Calculated properties

GaAlO3 (11-20) surface (R-3), 7.3 Å thick layer
functional: DFT-PBE
calculated band-gap energy: 2.3 eV
measured: GaAlO3 (alloy, R-3c): band gap 6.45 eV (film, XPS energy-loss onset)

CoMgCr4O8 (F-43m), N_O center (next to 1 Co and 3 Cr), 12.5% N doping
functional: DFT-PBEsol
remark: not the ground state; doubtful: the cell isn't fully relaxed
net spin magnetic moment per cell: 10.81 μB
maximum atom-resolved spin moment: 2.266 μB

Y3Si2I (P-3m1)
functional: DFT-PBEsol
remark: without LO-TO splitting
top zone-centre optical mode: 289 cm⁻¹

NaH4AsO5 (P21/m)
functional: DFT-PBEsol
a: 5.448 angstrom
b: 7.083 angstrom
unit cell dimension c: 5.885 angstrom
mass density: 2.667 g cm⁻³
mean nearest-neighbour (NN) spacing: 1.308 angstrom
∠(a, c) of the conventional cell: 93.60 deg
measured: NaH4AsO5 (phase not stated): density 2530 kg/m³ (298 K)

fcc titanium (001) surface, 10.3 Å thick layer
functional: DFT-r2SCAN
workfunction: 4.0 eV
measured: Ti (P63/mmc): work function 4.33 eV (clean surface in vacuum)

rutile germanium(IV) oxide (100) surface, 20.1 Å thick layer
functional: revPBE
conduction band minimum below the vacuum level: 6.5 eV

Bi2Sb2Se3Te3 (C2/m), 2D sheet, layer count 2
functional: PBE+D3(BJ)
ionization potential (IP): 5.0 eV

corundum-type diindium trioxide
functional: PBE0@PBE
calculated band-gap energy: 3.2 eV
measured: optical gap 3.7 eV (corundum (α))